Simulation summary

Experiment gives YFe3 (R-3m) a = 5.133, c = 24.6 Å (PuNi3 type). r2SCAN+D4 gives YFe3 [R-3m] a cell length a of 5.172 Å and a c of 24.308 Å. When CoCr2O4 (Fd-3m) is measured, a = 8.332 Å (spinel, X-ray diffraction). BLYP gives spinel CoCr2O4 [Fd-3m] a cell length a of 8.449 Å. In the lab, GdFe3(BO3)4 (R32) shows a = 9.52, c = 7.544 Å (297 K, diffraction). AM05 gives GdFe3(BO3)4 (gadolinium iron borate) [R32] a cell length a of 9.562 Å and a c of 7.579 Å. In experiments on Sr2Nb2O7 (Cmc21), a = 3.933, b = 26.726, c = 5.683 Å (on the paper's own axes). GGA-PBE gives Sr2Nb2O7 [Cmc21] a cell length a of 3.974 Å, a cell parameter along the b axis of 27.239 Å and a c of 5.795 Å. vdW-DF3-opt2 gives Pb2V2O5(SeO3)2 [P-1] a cell length a of 6.832 Å, a cell parameter along the b axis of 7.175 Å, a c of 9.838 Å, a unit cell angle ∠(b, c) of 96.72 degrees, a ∠(a, c) of 92.99 degrees and a unit-cell parameter γ of 95.44 degrees. Measurements on CeSn3 (Pm-3m) find a = 4.721 Å (powder, graphical extrapolation to 293 K, X-ray diffraction). PBE0 predicts that CeSn3 [Pm-3m] has a cell length a of 4.743 Å. As measured, CsAuCl3 (I4/mmm) has a = 7.495, c = 10.88 Å (tetragonal distorted perovskite, powder X-ray diffraction). r2SCANh gives mixed-valence perovskite CsAuCl3 a cell length a of 7.492 Å and a c of 10.967 Å. r²SCAN predicts that KH3Se2O6 (potassium trihydrogen selenite) [Pbcn] has a cell length a of 16.124 Å, a cell parameter along the b axis of 6.234 Å and a c of 6.336 Å. When RbF (Fm-3m) is measured, a = 5.63 Å (NaCl structure, x-ray diffraction). vdW-DF3-opt2 gives rock-salt rubidium fluoride a cell length a of 5.613 Å. Experimentally, CaTa4O11 (P6322) has a = 6.23, c = 12.22 Å (calciotantite). vdW-DF-cx predicts that calciotantite (CaTa4O11) has a cell length a of 6.212 Å and a c of 12.317 Å. Experimentally, Ti5Si3 (P63/mcm) has a = 7.42, c = 5.15 Å (hexagonal, reaction product grain in brazed joint, slight oxygen content, electron diffraction). AM05 gives hexagonal pentatitanium trisilicide a cell length a of 7.400 Å and a c of 5.059 Å. Experimentally, Mg3(PO4)2 (P21/c) has a = 5.077, b = 8.231, c = 8.833 Å (monoclinic alpha phase, powder XRD, on the paper's own axes). optB88-vdW predicts that farringtonite Mg3(PO4)2 [P21/c] has a cell length a of 5.112 Å, a cell parameter along the b axis of 8.254 Å, a c of 8.879 Å and a ∠(a, c) of 121.10 degrees.